First-principles data

compound; space group; case; theory; remark; result; expt.
α-GeSe; -; +1.5% [010] uniaxial strain, lateral dimensions fixed; r2SCAN+rVV10; -; "mean distance to the closest neighbouring atom 2.553 Å; shortest Se–neighbor distance in the first coordination shell 2.553 Å; maximum distance from Se to its first-shell neighbors 2.577 Å"; -
YHCl2; P63/mmc; +1% uniaxial strain along [1-100]; LDA (VWN); -; calculated direct band gap 3.829 eV; -
MnTiVO4; Cm; -; EV93; -; "DOS within ~0.2 eV of E_F 0.207 states/eV per atom; spin polarization ratio near the Fermi energy -12.60 %; highest spin moment of any atom 4.302 μ_B"; -
Ti5Pb3 intermetallic; No. 193; +2.4% [0001] uniaxial strain; HSE06; -; calculated VBM–CBM gap 0.00 eV; -
LaMgPS; No. 166; -; HSE06; -; calculated VBM–CBM gap 2.03 eV; -
La2RhIn4Ge2; I4/mmm; -; MACE-MPA-0 (machine-learned potential); -; "elastic stiffness constant C44 30.04 GPa; Poisson's ratio from the Hill-averaged bulk and shear moduli 0.275; longitudinal sound speed in the polycrystalline material 3.825 km s⁻¹; transverse acoustic velocity v_T in polycrystalline form 2.131 km s⁻¹; θ_D from the mean sound velocity 242.0 K"; -
Br2Cl4STl2; No. 139; -; HSE06; -; "density ρ 4.774 g/cc; mean distance to the closest neighbouring atom 2.620 Å; cell length a 7.129 Å; unit-cell parameter c 10.16 Å; average distance from the Tl site to its 12 nearest neighbors 3.579 Å"; -
LaInZnTe3 (lanthanum indium zinc telluride); No. 63; -; HSE06; -; "cell length a 4.471 Å; lattice constant b 15.44 Å; unit-cell parameter c 12.06 Å; density ρ 5.600 g/cc; mean distance to the closest neighbouring atom 2.908 Å"; -
MgCd3Zn2O6 (magnesium cadmium zinc oxide); No. 8; -; optB88-vdW; doubtful: it includes the strain energy of another functional's geometry; formation enthalpy -1.68 eV atom⁻¹; -
Te; P3121; -1.2% uniaxial strain along [0001]; TPSSh; -; cell volume per atom 35.4 Å³/atom; unstrained Te (P3121): volume = 33.94 Å³/atom (diffraction)
gupeiite (Fe3Si); -; -; PBEsol+DMFT; -; "maximum long-time d-shell magnetic moment in the paramagnetic phase 2.359 μ_B; instantaneous d-shell moment (maximum over sites) 2.620 μ_B"; -
CuCl2 (copper chloride); -; 2D form, ΔL/L_0 = +2.4% along the in-plane direction orthogonal to a shortest lattice vector, other dimensions clamped; PBEsol; -; VBM depth below vacuum 6.42 eV; -
La4BiSbSe2; P2/m; -; HSE06; -; cell volume per atom 31.8 Å³/atom; -
FNiO3Sr2; No. 129; -; r2SCAN+rVV10; -; cell volume per atom 13.1 Å³/atom; -
C12H16Cl4N2O6Pt; No. 2; external pressure of 2 GPa; rVV10; -; calculated VBM–CBM gap 1.37 eV; -
UNi2B2C; I4/mmm; +2.25% uniaxial strain along [110]; PBEsol; -; cell volume per atom 10.5 Å³/atom; -